Calculated properties

ordered In0.5Al0.5P0.25Sb0.75 (P3m1, no. 156), substitutional Cd on the Al site (Cd_Al) (next to 4 Sb), dopant: Cd, 25%
functional: DFT (PBEsol)
lattice constant a: 4.342 Å
lattice constant c: 14.63 Å
mean distance from the doped site to its 4 nearest neighbours: 2.778 Å
change in volume per atom: 1.216 %

FeSe (P63/mmc, no. 194)
functional: DFT (PBEsol)
lattice constant a: 3.718 Å
lattice constant c: 4.885 Å
observed: a = 3.64, c = 5.97 Å (NiAs type)

Mg4CdO5 (Immm)
functional: DFT (PBEsol)
lattice constant a: 3.043 Å
lattice constant b: 4.360 Å
lattice constant c: 15.40 Å
density: 4.707 g/cm³
mean distance to the nearest neighbour: 2.104 Å
shortest distance between two atoms: 2.062 Å

PtPdSi2 (Pmc21), As substituting for Si (next to 4 Pd, 2 Pt and 2 Si), under +2.4% of biaxial strain in the (010) plane (on the ordered crystal's own axes), 25% As
functional: DFT (PBEsol)
lattice constant a: 3.616 Å
lattice constant b: 5.990 Å
lattice constant c: 5.680 Å
mean distance from the doped site to its 8 nearest neighbours: 2.679 Å
change in volume per atom: 2.140 %

chalcopyrite GaLiTe2
functional: DFT (PBE)
lattice constant a: 6.404 Å
lattice constant c: 11.99 Å
density: 4.484 g/cm³
mean distance to the nearest neighbour: 2.688 Å
shortest distance between two atoms: 2.660 Å
observed: a = 6.338, c = 11.701 Å (chalcopyrite, 300 K, powder XRD)

Al5As4GaSb2 (P1, no. 1)
functional: DFT (PBEsol)
lattice constant a: 4.130 Å
lattice constant b: 7.156 Å
lattice constant c: 10.91 Å

CoPtGeSi (Pm), Ga substituting for Si (site 1 of 2), 12.5% Ga
functional: DFT (PBE)
lattice constant a: 5.390 Å
lattice constant b: 3.508 Å
lattice constant c: 6.112 Å
mean distance from the doped site to its 8 nearest neighbours: 2.628 Å
change in volume per atom: 0.651 %

defect stannite In2Se4Zn, substitutional Si on the In site (Si_In), dopant: Si, 10%
functional: DFT (PBE)
lattice constant a: 5.855 Å
lattice constant c: 11.49 Å
mean distance from the doped site to its 4 nearest neighbours: 2.339 Å
change in volume per atom: -0.653 %

ordered NaCl0.75Br0.25 (Immm, no. 71), (100) biaxial strain, ε∥ = -0.75%
functional: DFT (PBE)
lattice constant a: 5.738 Å
lattice constant b: 5.803 Å
lattice constant c: 11.45 Å

Be3FeCoZn3 (P-4m2)
functional: DFT (LDA)
lattice constant a: 3.443 Å
lattice constant c: 6.858 Å
density: 6.904 g/cm³
mean distance to the nearest neighbour: 2.379 Å
mean distance from Fe to its 12 nearest neighbours: 2.477 Å

ordered Hf0.25Ti0.75O2 (P2/m, no. 10), substitutional Cl on the O site (Cl_O) (site 3 of 4), dopant: Cl, 6.25%
functional: DFT (PBEsol)
lattice constant a: 4.773 Å
lattice constant b: 3.042 Å
lattice constant c: 9.442 Å
mean distance from the doped site to its 3 nearest neighbours: 2.365 Å
change in volume per atom: 5.293 %

Ag3Cu3Sn2 (Pm, no. 6)
functional: DFT (PBEsol)
lattice constant a: 4.986 Å
lattice constant b: 4.520 Å
lattice constant c: 5.703 Å
β of the conventional cell: 91.09 °